Computed values

tetragonal Zn4SnSiO8 in I-4, -1.5% biaxial strain in the (110) plane by PBEsol (remark: without LO-TO splitting) → highest-frequency Γ mode without LO–TO splitting 862 cm^-1
Sr2HfNbO6 in P4/mmm by MACE-MPA-0 (machine-learned potential) (remark: without LO-TO splitting) → highest-frequency Γ mode without LO–TO splitting 689 cm^-1
rhombohedral BaAl2ZrO6 in R32 by PBEsol (remark: without LO-TO splitting) → highest-frequency Γ mode without LO–TO splitting 750 cm^-1
monoclinic hafnium zirconate in P21/m, on the lattice of HfTiO4 by PBEsol (remark: without LO-TO splitting) → highest-frequency Γ mode without LO–TO splitting 907 cm^-1
InGa3S4 in P3m1 by PBE+D3(BJ) (remark: without LO-TO splitting) → highest-frequency Γ mode without LO–TO splitting 356 cm^-1
ε-indium sulphide by PET-OMat-S (machine-learned potential) (remark: without LO-TO splitting) → highest-frequency Γ mode without LO–TO splitting 317 cm^-1 [experiment: In2S3 (beta, I41/amd): highest zone-centre phonon = 368 cm⁻¹ (300 K, Raman)]
monoclinic Sr2Sn2Se3Te3 in Cm by MACE-MPA-0 (machine-learned potential) (remark: doubtful: it relaxed to a cell whose proportions differ from the given one's by over 8%; without LO-TO splitting) → highest-frequency Γ mode without LO–TO splitting 207 cm^-1
cubic LaYAl2O6 in Fm-3m by PBEsol (remark: without LO-TO splitting) → highest-frequency Γ mode without LO–TO splitting 825 cm^-1
carbon, two-dimensional (2D) nanosheet, +1.5% uniaxial strain along a shortest lattice vector by GFN1-xTB (tight binding) (remark: without LO-TO splitting) → highest-frequency Γ mode without LO–TO splitting 1477 cm^-1
SnSi3Ge4 in Pmm2, +2% biaxial strain in the (001) plane by PET-OMat-S (machine-learned potential) (remark: without LO-TO splitting) → highest-frequency Γ mode without LO–TO splitting 376 cm^-1
tetragonal PbRuO2S in P4/mmm by MACE-MPA-0 (machine-learned potential) (remark: without LO-TO splitting) → highest-frequency Γ mode without LO–TO splitting 446 cm^-1
tetragonal Sr3HfTiO7 in I4mm by MACE-MPA-0 (machine-learned potential) (remark: without LO-TO splitting) → highest-frequency Γ mode without LO–TO splitting 702 cm^-1